vdW-DF-cx run on BiSbS3 in Cm, sheet, 2 layers (remark: doubtful) finished: E_vac − E_CBM = 5.03 eV
r²SCAN run on Hf2 S4 Te2 Zr1 in C2/m, two-dimensional crystal, 1-layer finished: IP = 5.85 eV
PBEsol run on (010)-oriented Al2 As5 B1 In2 surface in Cm, 4.0 Å thick film finished: avg. NN distance rNN = 2.291 Å, slab thickness d between the centres of the outermost atoms = 3.333 Å, shortest interatomic contact = 1.998 Å
PET-MAD-S 1.6 (machine-learned potential) run on ordered HfSi₀.₅Sn₀.₅ in P2₁/m finished: formation energy from the elements = -0.54 eV per atom
PBEsol run on (100)-oriented Ir1 O2 surface in P4₂/mnm, 4.5 Å thick film finished: electronic density of states near the Fermi level (within about 0.2 eV) = 0.918 states/eV per atom
PBE run on As1 Co3 Mn3 P2 in P6̄2m finished: electronic density of states near the Fermi level (within about 0.4 eV) = 0.605 states/eV per atom, degree of spin polarisation around EF = -32.50 %, highest spin moment of any atom = 2.843 μB
PBE run on InAlPSb in R3m, neutral Sb-on-P antisite, 28-atom cell, from the pure elements finished: E_form = 0.62 eV
PBEsol run on Al1 Li1 O2 in P4₁2₁2 finished: cell volume per atom = 10.5 Å³ per atom [experiment: volume = 10.52 Å³/atom (diffraction)]